First-principles data

Compound  Symmetry  System  Method  Remark  Average volume per atom [Å³ per atom]  experimental value
Cu3Au-type MnPt3  -  -  r2SCAN meta-GGA  -  15.0  volume = 14.80 Å³/atom (diffraction)
TaNbN2  P-6m2, No. 187  -  DFT (PBE)  -  10.7  -
Fe2Co5  I4/mmm, No. 139  -1.5% biaxial strain in the (001) plane  r2SCAN meta-GGA  doubtful  11.0  -
WRe2O9  P4/mmm, No. 123  -  MACE-MPA-0 (machine-learned potential)  -  13.9  -
SnGeO2  P4mm, No. 99  -  rev-vdW-DF2  -  16.0  -
rock salt yttrium monosulfide  -  -  DFT (PBE)  -  21.1  volume = 20.65 Å³/atom (diffraction)
C14 HfAl2  -  -  r2SCAN meta-GGA  -  17.0  -
TaPtSi2  Pmn21, No. 31  -  PET-MAD-S 1.6 (machine-learned potential)  -  15.8  -
Mg3Zn5O8  Pm, No. 6  -  r2SCAN meta-GGA  -  11.8  -
wurtzite magnesium oxide  -  -  DFT (PBEsol)  -  11.9  MgO (Fm-3m): volume = 9.33 Å³/atom (298 K, diffraction)
SrCu2O2  I41/amd  -1% biaxial strain in the (110) plane  rigid-ion Morse (force field)  doubtful: it relaxed to a cell whose proportions differ from the given one's by over 8%  13.6  -
YInSiMoS8  I-4m2, No. 119  -  PET-MAD-S 1.6 (machine-learned potential)  -  24.4  -
Sc2InBN4  R-3m, No. 166  -  DFT (PBE)  -  10.4  -
CdHgSSe  R3m, No. 160  -  Stillinger-Weber (force field)  -  26.4  -
nickeline (NiAs)  P63/mmc  +0.75% uniaxial strain along [11-20]  DFT-LDA  -  13.5  unstrained NiAs (P63/mmc): volume = 14.07 Å³/atom (diffraction)
SiGe  P63/mmc, No. 194  -  r2SCAN meta-GGA  -  17.8  -
NbW3Mo2  Amm2, No. 38  +0.75% uniaxial strain along [010]  DFT (PBEsol)  -  15.9  -
Th2CoAu3  P-6m2, No. 187  -  DFT (PBEsol)  -  21.2  -
Ru2N  R-3m  -  PW91  -  11.2  -
ScCrInC  P-6m2, No. 187  -  PET-OMat-S (machine-learned potential)  -  15.3  -
BST50  Fm-3m, No. 225  -4.5% uniaxial strain along [111]  rigid-ion Morse (force field)  -  12.1  -
lead zirconate  Amm2, No. 38  +2.4% biaxial strain in the (001) plane  DFT (PBE)  -  15.4  unstrained PbZrO3 (Amm2): volume = 14.36 Å³/atom (diffraction)
Ga2InN3  I4/mmm, No. 139  -  DFT (PBEsol)  -  10.6  -
NaTaSO2  P4/mmm  +1% biaxial strain in the (110) plane  DFT-LDA  -  15.1  -
V2Si3C3Sn2  P3m1, No. 156  -  rev-vdW-DF2  -  15.0  -
NbPtS2Se2  C2/m, No. 12  -  rev-vdW-DF2  -  21.7  -
SrCu2O3  Cmmm, No. 65  -3% biaxial strain in the (001) plane  RPBE  -  13.8  -
PtPd2NiSi2  P-4m2, No. 115  +1.5% biaxial strain in the (100) plane  DFT (PBEsol)  -  14.7  -
SrPbSn2O6  P4/mmm, No. 123  -  DFT (PBEsol)  -  13.5  -
BaTaO3  Pm-3m, No. 221  +1% biaxial strain in the (111) plane  r2SCAN meta-GGA  -  13.9  -
NbW5  Cmmm, No. 65  at 12 GPa  PET-MAD-S 1.6 (machine-learned potential)  -  15.4  -
Ba2OI2  Ibam, No. 72  -  DFT-LDA  -  33.0  -